Calculated properties

NaMnCrF₆ (P3̄1c, No. 163)
functional: PBE
magnetic moment per atom: 0.89 μB/atom
experimental value: NaMnCrF6 (phase not stated): saturation moment per atom 0.67 μB (4.2 K)

Zr₃Ti₅Mo (P6̄2m, No. 189)
functional: r2SCAN
atomic volume: 19.3 Å3/atom

wurtzite CdSe (P63mc)
functional: evGW0
calculated band gap: 1.93 eV
experimental value: band gap 1.74 eV (hexagonal)

AgBiP₂S₆ (P1̄, No. 2)
functional: HSE06
calculated direct gap Eg^dir: 2.15 eV
experimental value: band gap 1.7 eV (powder, 295 K, diffuse reflectance)

CuFe₂Sn₂O₆(OH)₄ (P2₁/c, No. 14)
functional: PBE0
formation enthalpy: -1.36 eV per atom

NiTcO₃ (R32, No. 155)
functional: r2SCAN+U
atomic volume: 10.5 Å3/atom

KPb₂ReO₆ (P2₁/m, No. 11)
functional: r2SCAN
magnetic moment per atom: 0.00 μB/atom

Ba₂TmPaO₆ (Fm3̄m, No. 225)
functional: r2SCAN
density: 7.68 g/cm3

MgZr₂Br₆ (P3̄m1, No. 164)
functional: rev-vdW-DF2
formation enthalpy: -1.40 eV per atom

Rb₂CoCl₂F₄ (I4/mmm, No. 139)
functional: r2SCAN+U
formation enthalpy: -2.10 eV per atom

KMo₂Br₇ (Cmcm, No. 63)
functional: r2SCAN+rVV10
atomic volume: 29.0 Å3/atom

ordered In₀.₅Ga₀.₅S (R3m, No. 160)
functional: r2SCAN+rVV10
formation enthalpy: -0.70 eV per atom

Lu₇Te₈I₅ (Cm, No. 8)
functional: r2SCAN+D4
atomic volume: 36.1 Å3/atom

Hf₄CuSi₄ (C2/m, No. 12)
functional: PBE
atomic volume: 16.6 Å3/atom
experimental value: volume 16.43 Å³/atom (296 K, diffraction)

Li₄Ti₅V₆S₂₄ (R3̄, No. 148)
functional: r2SCAN
remark: the magnetic order is undecided
maximum atomic magnetic moment μ_max: 1.05 μ_B
μ0M: 0.10 T
absolute value of the spin polarization at EF: 99 %
E(lowest non-FM order) − E(FM): 2 meV per magnetic atom

Mg₂Nb₃B₄O₃ (P3̄m1, No. 164)
functional: PBE
atomic volume: 9.8 Å3/atom